SmMn2Ge2 (I4/mmm): theory against experiment

Lattice constant c
- calculated, GGA-PBEsol: 10.87 Å
- experiment: 10.896 Å (CeAl2Ga2 type)
- experiment: 10.889 Å (tetragonal ThCr2Si2-type, 300 K, powder XRD)
- experiment: 10.892 Å (X-ray powder diffraction)

Lattice constant a
- calculated, GGA-PBEsol: 3.931 Å
- experiment: 4.064 Å (X-ray powder diffraction)
- experiment: 4.062 Å (tetragonal ThCr2Si2-type, 300 K, powder XRD)

Net moment
- calculated, GGA-PBEsol: 1.918 μB/atom
- calculated, HISS: 2.604 μB/atom
- calculated, PBEsol+U: 1.816 μB/atom
- calculated, PBEsol+SOC: 1.902 μB/atom
- calculated, r²SCAN: 2.731 μB/atom
- calculated, HSE: 2.754 μB/atom
- experiment: 0.74 μB (saturation moment per atom, tetragonal ThCr2Si2-type, FM-2, single crystal, 2 K, vibrating sample magnetometry)
- experiment: 0.68 μB (saturation moment per atom, powder, 1.5 K, magnetisation to 7 T)
- experiment: 0.82 μB (saturation moment per atom, ThCr2Si2-type body-centred tetragonal, single crystal, SQUID magnetometry)